HSE run on CaAlSiN3 (calcium aluminum silicon nitride) (space group P21, no. 4) finished: calculated width of the largest electronic gap close to EF = 4.747 eV, calculated energy gap between occupied and unoccupied states = 4.747 eV; vs observed: CaAlSiN3 (alloy, Cmc21): band gap = 5.0 eV
GGA-PBEsol run on CaMnSi2O6 (space group C2/c), Ga substituting for Si, 1 in 8 (remark: not the ground state) finished: calculated width of the largest electronic gap close to EF = 1.201 eV, calculated energy gap between occupied and unoccupied states = 0.040 eV
DD-r2SCANH run on epsilon-indium(II) selenide, cobalt-for-indium substitution (site 2 of 2), 1 of 16 replaced finished: calculated width of the largest electronic gap close to EF = 0.685 eV, calculated energy gap between occupied and unoccupied states = 0.371 eV, net μ_spin per cell = 2 μB, max. atomic spin moment ms = 2.386 μB; vs observed: undoped InSe (P-6m2): band gap = 1.31 eV (4 K, near-band-edge photoluminescence peak)
r²SCAN run on ZnCd5Se3Te3 (space group P3m1, no. 156), neutral tellurium monovacancy (site 1 of 3), supercell of 36 atoms finished: calculated width of the largest electronic gap close to EF = 0.737 eV, calculated energy gap between occupied and unoccupied states = 0.737 eV